r2SCAN gives Pt2Pd3Si4 (P3m1) (at 5 GPa) a lattice constant a of 3.554 Å, a c-axis length of 12.82 Å, a mass density of 9.731 g/cm3, an average nearest-neighbor distance of 2.376 Å, a shortest bond length from Si to its first coordination sphere of 2.314 Å and a maximum first-shell bond length around silicon of 2.559 Å.
PBEsol gives In8Ge3 (#12) a lattice constant a of 9.890 Å, a unit-cell edge length b of 4.710 Å, a c-axis length of 11.55 Å, a mass density of 7.284 g/cm3, an average nearest-neighbor distance of 3.072 Å and a β angle of the conventional unit cell of 105.6 deg.
r2SCAN gives SnSiN2 (#46) (under 20 GPa) a lattice constant a of 5.291 Å, a unit-cell edge length b of 7.211 Å, a c-axis length of 4.736 Å, a mass density of 6.426 g/cm3, an average nearest-neighbor distance of 1.833 Å and a shortest bond length from N to its first coordination sphere of 1.692 Å.
Measurements on SnS2 (P63mc) find a = 3.65, c = 11.8 Å (berndtite-4H). Measurements on SnS2 (berndtite (beta), P-3m1) find a density of 4.46 g/cm³. r2SCAN+D3(BJ) predicts that 4H-tin disulfide has a lattice constant a of 3.659 Å, a c-axis length of 11.90 Å, a mass density of 4.401 g/cm3, an average nearest-neighbor distance of 2.569 Å, a shortest bond length from Sn to its first coordination sphere of 2.568 Å and a maximum first-shell bond length around tin of 2.569 Å.
Experimentally, BiNbO4 (P-1) has a = 5.538, b = 7.618, c = 7.932 Å (single crystal, single-crystal X-ray diffraction, on the paper's own axes). Experimentally, BiNbO4 (phase not stated) has a density of 7.297 g/cm³ (from XRD lattice parameters). r2SCAN gives beta-bismuth niobate a lattice constant a of 5.549 Å, a unit-cell edge length b of 7.655 Å, a c-axis length of 7.940 Å, a mass density of 7.384 g/cm3, an average nearest-neighbor distance of 1.979 Å and a shortest bond length from O to its first coordination sphere of 1.845 Å.
r2SCAN gives SnGe3Se4 (#139) a lattice constant a of 5.731 Å, a c-axis length of 11.44 Å, a mass density of 5.767 g/cm3 and an average nearest-neighbor distance of 2.831 Å.
r2SCAN gives TiPdAu6 (C2/m) (+1% uniaxial strain along [100]) a lattice constant a of 9.080 Å, a unit-cell edge length b of 4.064 Å, a c-axis length of 8.299 Å, a mass density of 16.38 g/cm3, an average nearest-neighbor distance of 2.840 Å and a shortest bond length from Ti to its first coordination sphere of 2.844 Å.
Experiment gives Cu (Fm-3m) a density of 8.92 g/cm³ (annealed). r2SCAN gives hcp copper a lattice constant a of 2.534 Å, a c-axis length of 4.135 Å, a mass density of 9.182 g/cm3, an average nearest-neighbor distance of 2.532 Å, a shortest bond length from Cu to its first coordination sphere of 2.532 Å and a maximum first-shell bond length around copper of 2.534 Å.